Calculations on fluorite-type PbF$_2$ with RPBE yield an E$_f$ of -2.29 eV per atom. Measurements on PbF2 (Fm-3m) find a formation enthalpy of -675.99 kJ/mol (β, 298.15 K).
With PBE, we obtain for trigonal GeSi$_2$ (space group P3m1, no. 156) an E$_f$ of 0.03 eV per atom.
Calculations on hexagonal WTaTe$_4$ (space group P$\bar{6}$m2, no. 187) with PBE (remark: doubtful: it includes the strain energy of another functional's geometry) yield an E$_f$ of -0.23 eV per atom.
With PBE, we obtain for trigonal Ge$_{11}$Si (space group P3m1, no. 156) an E$_f$ of 0.02 eV per atom.
With r2SCAN, we obtain for hexagonal AlRbSiO$_4$ (space group P6$_3$, no. 173) an E$_f$ of -3.07 eV per atom.
With PET-OMat-S (machine-learned potential), we obtain for trigonal NbSiC$_2$ (space group P3m1, no. 156) an E$_f$ of 0.08 eV per atom.
Calculations on trigonal Zn$_3$CuO$_4$ (space group P3m1, no. 156) with PBE yield an E$_f$ of -1.16 eV per atom.
Calculations on BaHgAsF (space group P4/nmm) with r2SCAN yield an E$_f$ of -1.92 eV per atom.
With PBEsol, we obtain for hexagonal Ru$_3$LaSi$_2$ (space group P6/mmm, no. 191) an E$_f$ of -0.65 eV per atom.
Calculations on TaMoN2 (space group P4/mmm) with PET-OMat-S (machine-learned potential) yield an E$_f$ of -0.55 eV per atom.
Calculations on a sheet of Ge$_2$MnSe$_4$ with PET-OMat-S (machine-learned potential) (remark: doubtful: it includes the strain energy of another functional's geometry) yield an E$_f$ of -0.32 eV per atom.
With r²SCAN+rVV10, we obtain for trigonal TiSTe (space group P3m1, no. 156) (remark: doubtful: it includes the strain energy of another functional's geometry) an E$_f$ of -1.20 eV per atom.
With rVV10, we obtain for SnMgTiTe4 (space group R3m) an E$_f$ of -0.46 eV per atom.
Calculations on rhombohedral SnNbO$_4$ (space group R$\bar{3}$m, no. 166) with SevenNet-l3i5 (machine-learned potential) yield an E$_f$ of -1.88 eV per atom.
With PET-MAD-S 1.6 (machine-learned potential), we obtain for PdSe2 (space group P63/mmc) (remark: doubtful: it includes the strain energy of another functional's geometry) an E$_f$ of 0.00 eV per atom.
With MACE-MPA-0 (machine-learned potential), we obtain for TiCo2Ta (space group P4/mmm) (remark: not the ground state) an E$_f$ of -0.24 eV per atom.
Calculations on monoclinic Al$_3$Ni$_2$Co (space group P2$_1$/m, no. 11) with PBEsol yield an E$_f$ of -0.65 eV per atom.
Calculations on trigonal AlScInN$_3$ (space group P3m1, no. 156) with PBEsol yield an E$_f$ of -1.01 eV per atom.
With PET-OMat-S (machine-learned potential), we obtain for monoclinic Ti$_2$CoRuSi$_8$ (space group P2/m, no. 10) an E$_f$ of -0.33 eV per atom.
With r2SCAN, we obtain for monoclinic Sn$_2$CuAg$_5$ (space group Pm, no. 6) (remark: doubtful: it includes the strain energy of another functional's geometry) an E$_f$ of 0.06 eV per atom.
With MACE-MPA-0 (machine-learned potential), we obtain for SiO2 (space group Ima2) an E$_f$ of -2.98 eV per atom. In experiments on SiO2 (alpha quartz, P3121), the formation enthalpy is -3.1471 eV/atom.
With PBEsol, we obtain for hexagonal LuPO$_4$ (space group P6$_4$22, no. 181) an E$_f$ of -3.04 eV per atom. In the lab, LuPO4 (I41/amd) shows a formation enthalpy of -1956 kJ/mol (powder, 298.15 K, oxide-melt solution calorimetry).
With PBEsol, we obtain for spinel Ga$_2$ZnO$_4$ (space group Fd$\bar{3}$m, no. 227) an E$_f$ of -1.89 eV per atom.
With PBEsol, we obtain for tetragonal CdPb$_3$Te$_4$ (space group I4/mmm, no. 139) an E$_f$ of -0.33 eV per atom.